SrCa2Se3 (P-3m1) by DFT (r2SCAN) → C13 31.44 GPa, C33 86.11 GPa, C44 40.11 GPa, ν_VRH 0.224, polycrystalline longitudinal sound velocity 4.830 km s⁻¹, transverse wave speed c_T in a polycrystalline solid 2.882 km s⁻¹
W2N (Pmmn) by MS-B86bl → DOS within ~0.4 eV of E_F 0.353 states/eV per atom
AgLi4NBr2 (R-3m) by hybrid DFT (HSE06) (remark: without LO-TO splitting) → maximum zone-center phonon frequency (no LO-TO splitting) 678 cm⁻¹
cubic perovskite YbCsCl3, +2.4% uniaxial deformation along [110] by DFT (PBEsol) → calculated density 4.577 g/cm3, average lateral strain -0.715 %
linzhiite (FeSi2), -1% uniaxial deformation along [001] by rVV10 → cell volume per atom 12.6 Å³ per atom; vs experiment: unstrained FeSi2 (P4/mmm): volume 12.47 Å³/atom (diffraction)
orthorhombic NiSi (Pnma), +2% isotropic strain within the (100) plane by MS-PBEl → DOS within ~0.2 eV of E_F 0.248 states/eV per atom, avg. in-plane stress (+ = tension) 4.867 GPa
rhombohedral GaCuNiLa (R3m), +1.5% uniaxial deformation along [1-100] by HSE03 → cell volume per atom 19.2 Å³ per atom
tetragonal RuSc4Mg3 (P4/mmm) by SevenNet-0 (machine-learned potential) (remark: doubtful: it relaxed to a cell whose proportions differ from the given one's by over 8%) → B_0 65 GPa